Calculated properties

* Ga6N3P2As [Pm], neutral Ga vacancy (site 4 of 6), 24-atom cell: r²SCAN density of electronic states g(E) within roughly 0.4 eV on either side of the Fermi level 0.145 states/eV per atom
* HgZnSSe [Cm, no. 8], neutral Hg monovacancy (site 2 of 3), calculated in a cell of 48 atoms: PBEsol calculated energy gap between occupied and unoccupied states 0.000 eV
* 2Ha-tantalum diselenide, Sc substitutional on Ta, substituted fraction x = 1/8: rev-vdW-DF2 (remark: doubtful: the cells may differ in a second way, such as a distortion that only some of them made, so their differences needn't come from the stated change) density of electronic states g(E) within roughly 0.4 eV on either side of the Fermi level 0.551 states/eV per atom
* Ta4WRu3 [I4/mmm, no. 139]: r²SCAN+D3(BJ)+SOC density of electronic states g(E) within roughly 0.4 eV on either side of the Fermi level 0.801 states/eV per atom
* Ti2CrCN2 [Immm, no. 71], (001) slab, slab thickness = 13.3 Å: r²SCAN+rVV10 calculated band gap 0.0 eV
* Al2BP3 [Imm2, no. 44], (100) slab, slab thickness = 3.6 Å: r²SCAN electron affinity (EA) 3.8 eV
* MnNi3Sn8 [P422, no. 89]: MACE-MPA-0 (machine-learned potential) atomic volume 20 A^3/atom
* TiVWFe7Co2 [Cm, no. 8]: PET-OMat-S (machine-learned potential) aggregate shear-wave velocity V_S 2.344 km/s, Debye characteristic temperature from elastic data 346.2 K
* Zr3Ta3Si2Ge [P-62m, no. 189]: r²SCAN ΔE_f -0.6 eV atom⁻¹
* LuZnSn2, (100) film, about 8 Å thick, with Y for the outermost Lu: r²SCAN density of electronic states g(E) within roughly 0.2 eV on either side of the Fermi level 0.527 states/eV per atom
* Nb2NiAl3 [P63/mmc], (10-10) surface, 8.9 Å film: HSE06 calculated band gap 0.0 eV
* Sn3Bi6Sb2As [C2/m, no. 12]: MACE-MPA-0 (machine-learned potential) Debye characteristic temperature from elastic data 151.8 K
* PtAuAg2 [Pmm2, no. 25]: PBEsol (remark: without LO-TO splitting) highest-frequency Γ mode without LO–TO splitting 181 cm-1
* RaPbTeO6 [P312]: PBEsol shear modulus (VRH average) 31.92 GPa, isotropic Young's modulus in the Voigt–Reuss–Hill (VRH) scheme 84.39 GPa, elastic constant C11 159.1 GPa, elastic constant C12 87.58 GPa, elastic constant C13 45.10 GPa
* TaNb2Mo5 [Fmmm, no. 69]: r²SCAN atomic volume 16 A^3/atom
* ZnAl [P4/mmm], Cd substituting for Zn, 1 in 16: r²SCAN lattice parameter a 2.814 Å, c-axis lattice parameter 3.936 Å, mean distance between the dopant and its 12 nearest neighbours 2.861 Å, atomic volume change ΔΩ/Ω_0 1.700 %
* TiSi3TaC5 [P3m1, no. 156], B substitutional on C (site 2 of 5), substituted fraction x = 1/20: r²SCAN density of electronic states g(E) within roughly 0.4 eV on either side of the Fermi level 0.194 states/eV per atom
* ilmenite-type zinc metastannate, Co substitutional on Zn, doped with 25% cobalt: LDA+U calculated widest gap in the density of states around E_F 0.892 eV, calculated energy gap between occupied and unoccupied states 0.892 eV; vs observed: undoped ZnSnO3 (R-3): band gap 3.7 eV (powder, optical absorption)
* UGeO4 [I41/a]: PBEsol+SOC net spin moment 0.3 μ_B/atom
* sodium hexafluorogallate [R-3, no. 148], neutral F interstitial, 30-atom simulation cell, with respect to the elemental phases: PBEsol defect formation enthalpy ΔH_f 0.8 eV
* Fe5Co3B8 [Pm, no. 6], neutral B monovacancy (site 6 of 8), calculated in a cell of 32 atoms: r²SCAN maximum host-atom displacement 0.069 Å
* SrRh2O6 [P-31m, no. 162], (11-20) slab, slab thickness = 5.2 Å: HSE06 net spin moment 0.0 μ_B/atom
* La5Ge2Te [Fmmm, no. 69], Bi substitutional on Ge (site 2 of 2), substituted fraction x = 1/8: PBEsol energy of substitution 0.1 eV
* Co6SiGe2 [P-62m], Sb substituting for Ge, 1 in 6: r²SCAN density of electronic states g(E) within roughly 0.4 eV on either side of the Fermi level 0.762 states/eV per atom, spin polarisation near the Fermi level -66.79 %, net spin magnetic moment per cell 21.01 μB, largest on-site spin moment 1.409 μB